r2SCAN gives MoPt2 (Immm) a lattice parameter a of 2.760 Å, a length of lattice vector b of 3.961 Å and a c of 8.315 Å. Measurements on MoPt2 (Immm) find a = 2.748, b = 3.915, c = 8.238 Å (diffraction, on the paper's own axes).
PBE predicts that a (110) slab of silicon(IV) sulfide (SiS₂) (roughly 14 angstroms thick) has a lattice parameter a of 7.991 Å, a length of lattice vector b of 8.715 Å, an average nearest-neighbour interatomic distance of 2.110 Å and a separation of the outermost nuclei along the surface normal of 13.83 Å.
PBEsol gives Sb incorporated on the Se sublattice (Sb_Se) in wurtzite zinc monoselenide (+2% biaxial strain in the (0001) plane, 1/18 doping) a lattice parameter a of 4.059 Å, a c of 6.510 Å, a mean distance between the dopant and its 4 nearest neighbours of 2.564 Å and a relative change in mean atomic volume of 0.788 %.
PBE gives Te substituting for Sb (next to 3 Ga and 1 In) in InGa2Sb3 (P3m1) (1 in 12) a lattice parameter a of 4.534 Å, a c of 11.03 Å, a mean distance between the dopant and its 4 nearest neighbours of 2.882 Å and a relative change in mean atomic volume of 1.581 %.
LDA gives orthorhombic Mg₃Zn₅O₈ (Amm2, orthorhombic) a lattice parameter a of 3.195 Å, a length of lattice vector b of 12.74 Å and a c of 8.962 Å.
LDA gives Cl substituting for Se (site 2 of 6) in MgCd4ZnSe6 (Pm) (1 in 12) a lattice parameter a of 7.286 Å, a length of lattice vector b of 4.196 Å, a c of 10.32 Å, a mean distance between the dopant and its 4 nearest neighbours of 2.697 Å and a relative change in mean atomic volume of 1.155 %.
PBEsol gives B substituting for N in Ti2AlN (P63/mmc) (1 in 8) a lattice parameter a of 2.987 Å, a c of 13.53 Å, a mean distance between the dopant and its 6 nearest neighbours of 2.116 Å and a relative change in mean atomic volume of 1.548 %.
PBE gives Fe incorporated on the Ga sublattice (Fe_Ga) (site 2 of 2) in orthorhombic InGa₂Al₂As₅ (Imm2, orthorhombic) (1 in every 6 substituted) a lattice parameter a of 4.116 Å, a length of lattice vector b of 4.107 Å, a c of 29.15 Å, a mean distance between the dopant and its 4 nearest neighbours of 2.429 Å and a relative change in mean atomic volume of -0.441 %.
PBEsol predicts that Pb incorporated on the In sublattice (Pb_In) in CuPt-type InGaP₂ (1 in every 7 substituted) has a lattice parameter a of 4.012 Å, a c of 19.87 Å, a mean distance between the dopant and its 4 nearest neighbours of 2.642 Å and a relative change in mean atomic volume of 1.692 %.
PBEsol gives orthorhombic AuCuSn₂ (Imm2, orthorhombic) a lattice parameter a of 4.272 Å, a length of lattice vector b of 10.49 Å, a c of 7.299 Å, a mass per unit volume of 10.11 g/cm^3, an average nearest-neighbour interatomic distance of 2.641 Å and a shortest interatomic distance of 2.473 Å.
LDA predicts that C substituting for N in GaN (Cmc21) (under +1.2% of biaxial strain in the (11-20) plane, 6.25% C) has a lattice parameter a of 3.131 Å, a length of lattice vector b of 5.531 Å, a c of 5.206 Å, a mean distance between the dopant and its 4 nearest neighbours of 1.943 Å and a relative change in mean atomic volume of -0.054 %.
r2SCAN gives Sc incorporated on the Hf sublattice (Sc_Hf) (site 2 of 3) in monoclinic Hf₂VC₃ (P2/m, monoclinic) (doped with 12.5% scandium) a lattice parameter a of 5.491 Å, a length of lattice vector b of 3.179 Å, a c of 7.775 Å, a mean distance between the dopant and its 6 nearest neighbours of 2.344 Å and a relative change in mean atomic volume of -0.090 %.
PBE gives Cl incorporated on the O sublattice (Cl_O) (4-fold site) in M'-type yttrium orthotantalate (1 in every 16 substituted) a lattice parameter a of 5.138 Å, a length of lattice vector b of 6.014 Å, a c of 5.380 Å, an average distance from the dopant site to its nearest neighbor of 2.569 Å and a relative change in mean atomic volume of 9.583 %.
PBEsol gives orthorhombic HfTiSi₄ (Amm2, orthorhombic) a lattice parameter a of 3.603 Å, a length of lattice vector b of 3.591 Å, a c of 13.91 Å, a mass per unit volume of 6.251 g/cm^3, an average nearest-neighbour interatomic distance of 2.525 Å and a shortest interatomic distance of 2.406 Å.
PBEsol predicts that Hg incorporated on the Al sublattice (Hg_Al) (next to 8 Al and 4 Ga) in orthorhombic GaAl₃ (Cmmm, orthorhombic) (1 in every 24 substituted) has a lattice parameter a of 5.681 Å, a length of lattice vector b of 8.167 Å, a c of 2.867 Å, a mean distance between the dopant and its 12 nearest neighbours of 2.912 Å and a relative change in mean atomic volume of 1.434 %.
PBE+D3(BJ) gives N substituting for S in 2H-WS2 (P63/mmc) (under +2% of biaxial strain in the (0001) plane, 1 in 16) a lattice parameter a of 3.217 Å, a c of 11.98 Å, a mean distance between the dopant and its 3 nearest neighbours of 2.027 Å and a relative change in mean atomic volume of -0.632 %.